PET-OMat-S (machine-learned potential) run on Mn2Fe2CoNi (space group P4mm), 1 + 1 superlattice finished: volume = 11.7 Å³/atom
PET-OMat-S (machine-learned potential) run on ordered Al0.5Ga0.5P0.5As0.5 (space group No. 25), 1/1 superlattice finished: volume = 22.2 Å³/atom
MACE-MPA-0 (machine-learned potential) run on Hf3CN (space group No. 155) finished: volume = 14.4 Å³/atom
PET-MAD-S 1.6 (machine-learned potential) run on germanium oxide (space group No. 141) finished: volume = 10.3 Å³/atom [experiment: GeO2 (P42/mnm): volume = 9.26 Å³/atom (diffraction)]